{"compound": "GaAl2As2Sb", "space_group": "I-4m2", "method": "PET-OMAD-S+D3(BJ) (machine-learned potential)", "volume per atom [Å3/atom]": 24.1}
{"compound": "Ba1 Rh2", "space_group": "No. 227", "method": "DFT-LDA", "volume per atom [Å3/atom]": 19.3}
{"compound": "Al1 B1 N2", "space_group": "No. 8", "system": "-1% (001) biaxial strain", "method": "r²SCAN+rVV10", "volume per atom [Å3/atom]": 8.8}
{"compound": "Mg3ZnO4", "space_group": "Pm-3m", "system": "-1% biaxial strain in the (001) plane", "method": "rigid-ion Morse (force field)", "volume per atom [Å3/atom]": 9.3}
{"compound": "Hg1 La1", "space_group": "No. 166", "method": "r2SCAN meta-GGA", "volume per atom [Å3/atom]": 29.6, "lab value": "Hg1 La1 (Pm-3m): volume 28.25 Å³/atom (diffraction)"}
{"compound": "perovskite CsCdF3", "system": "+1% (001) biaxial strain", "method": "DFT-LDA", "volume per atom [Å3/atom]": 17.1}
{"compound": "MgAl2O4 spinel", "space_group": "Fd-3m", "system": "-3% uniaxial strain along [001]", "method": "GGA-PBEsol", "volume per atom [Å3/atom]": 9.4, "lab value": "unstrained MgAl2O4 (Fd-3m): volume 9.87 Å³/atom (diffraction)"}
{"compound": "ordered CdTe0.25Se0.75", "space_group": "No. 215", "method": "GGA-PBEsol", "volume per atom [Å3/atom]": 29.7}
{"compound": "Ca1 Mg2 Sb2", "space_group": "No. 164", "system": "at a pressure of 1 GPa", "method": "DFT-LDA", "volume per atom [Å3/atom]": 26.6, "lab value": "Ca1 Mg2 Sb2 (P-3m1) at ambient pressure: volume 28.51 Å³/atom (diffraction)"}
{"compound": "wurtzite CdSe", "space_group": "No. 186", "system": "at a pressure of 2 GPa", "method": "revPBE", "volume per atom [Å3/atom]": 29.2, "lab value": "CdSe (P63mc) at ambient pressure: volume 28.05 Å³/atom (diffraction)"}
{"compound": "ordered Si0.5Ge0.5", "space_group": "No. 187", "system": "+2.4% (0001) biaxial strain", "method": "GGA-PBEsol", "volume per atom [Å3/atom]": 22.1}
{"compound": "alpha-GeTe", "system": "at a pressure of 1 GPa", "method": "r2SCAN meta-GGA", "volume per atom [Å3/atom]": 27.1, "lab value": "GeTe (Fm-3m) at ambient pressure: volume 27.16 Å³/atom (diffraction)"}
{"compound": "Pt1 Rh1 Ti2", "space_group": "No. 123", "method": "PET-OMat-S (machine-learned potential)", "volume per atom [Å3/atom]": 15.5}
{"compound": "zincblende BAs", "system": "+2.4% (110) biaxial strain", "method": "GGA-PBEsol", "volume per atom [Å3/atom]": 14.2, "lab value": "unstrained BAs (F-43m): volume 13.63 Å³/atom (diffraction)"}
{"compound": "vacancy-ordered double perovskite Rb2PtCl6", "method": "GGA-PBEsol", "volume per atom [Å3/atom]": 26.8, "lab value": "volume 26.82 Å³/atom (diffraction)"}
{"compound": "Au1 In1 Pd2 Sn1", "space_group": "No. 156", "method": "GGA-PBEsol", "volume per atom [Å3/atom]": 18.9}
{"compound": "rocksalt MgS", "space_group": "No. 225", "method": "SevenNet-0 (machine-learned potential)", "volume per atom [Å3/atom]": 17.8, "lab value": "volume 17.61 Å³/atom (diffraction)"}
{"compound": "Be1 Cd1 Te3 Zn1", "space_group": "No. 156", "method": "GGA-PBEsol", "volume per atom [Å3/atom]": 27.9}
{"compound": "NaLiCl2", "space_group": "P4/mmm", "method": "PET-OMAD-S (machine-learned potential)", "volume per atom [Å3/atom]": 19.4}
{"compound": "hexagonal Na3P", "space_group": "P63/mmc", "system": "+1% biaxial strain in the (0001) plane", "method": "PET-MAD-S 1.6 (machine-learned potential)", "volume per atom [Å3/atom]": 23.5, "lab value": "unstrained Na3P (P63/mmc): volume 23.32 Å³/atom (165 K, diffraction)"}
{"compound": "Nb2InC MAX phase", "method": "PET-OMat-S (machine-learned potential)", "volume per atom [Å3/atom]": 16.1}
{"compound": "Ge1 Hf1 Ni1", "space_group": "No. 216", "method": "GGA-PBE", "volume per atom [Å3/atom]": 16.8}
{"compound": "As1 B2 Sb1", "space_group": "No. 115", "method": "LAK", "volume per atom [Å3/atom]": 16.4}
{"compound": "zinc-blende CdTe", "space_group": "F-43m", "system": "-3% uniaxial strain along [001]", "method": "Stillinger-Weber (force field)", "volume per atom [Å3/atom]": 34.0, "lab value": "unstrained CdTe (F-43m): volume 34.01 Å³/atom (diffraction)"}